Computed values

| crystal | space group | system | measured | method | remark | result |
|---|---|---|---|---|---|---|
| RbNbI2Cl4 | P-1 | - | - | DFT (PBEsol) | doubtful: the cell and its end members may not have kept one structure | formation energy referenced to the R-3 phases of RbNbCl6 and RbNbI6 12.35 meV/atom |
| ordered BaIn3.5Al0.5 | P-4m2 | neutral vacancy on the barium sublattice (V_Ba), 30-atom host supercell | - | DFT (r2SCAN) | - | mean radial shift ⟨Δr⟩ of the defect's first neighbours (negative if inward) -0.032 Å; maximum host-atom displacement 0.331 Å |
| CrVO4-type AlPO4 | - | germanium dopant on a phosphorus site (Ge_P), 1 out of 8 | undoped AlPO4 (phase not stated): optical gap = 8.1 eV | optB88-vdW | - | calculated largest Eg near the Fermi energy 4.811 eV; calculated E_LUMO − E_HOMO 0.000 eV |
| Na2Li3SbO5 | Cm | - | - | hybrid DFT (HSE06) | - | cell volume per atom 11.2 A^3/atom |
| BiSbSSeTe | Pm | - | - | HSEsol | doubtful: it includes the strain energy of another functional's geometry | formation energy referenced to the Pm phases of Sb2SSeTe and Bi2SSeTe -3.088 meV/atom |
| LiGaSi(110) surface | F-43m | slab thickness = 4.1 Å | - | DFT (PBEsol) | - | surface energy σ 0.85 J/m² |
| GeSi2O6(001) surface | C2/c | slab thickness = 9.0 Å | - | HISS | - | ionization potential 10.20 eV |
| Cd2Al7GeAs8S2 | Cm | far pair | - | r2SCAN+D3(BJ) | doubtful: the reference from which the result counts may be unsound | pair interaction energy (negative = attractive) -0.009 eV |
| Y2PtNi3Si4 | P-4m2 | neutral platinum antisite on the silicon site (Pt_Si) (site 1 of 3), relative to the pure elements, supercell of 30 atoms | - | r2SCAN+SOC | doubtful: it includes the strain energy of another functional's geometry | ΔEf 0.77 eV |
| Ti2GaN MAX phase(10-10) surface | - | slab thickness = 7.7 Å | - | PET-OMat-S (machine-learned potential) | - | surface energy σ 2.25 J/m² |
| PdCoO2 delafossite | - | - | a = 2.831, c = 17.746 Å (delafossite 3R, hexagonal setting, powder X-ray diffraction) | DFT (r2SCAN) | - | a-axis lattice constant 2.825 Å; cell parameter along the c axis 17.76 Å |
| Si(001) surface | C2/m | film thickness: 12.5 Å, termination: H | bulk Si (phase not stated): band gap = 1.12 eV (indirect, intrinsic) | rVV10 | - | calculated band-gap energy 0.74 eV |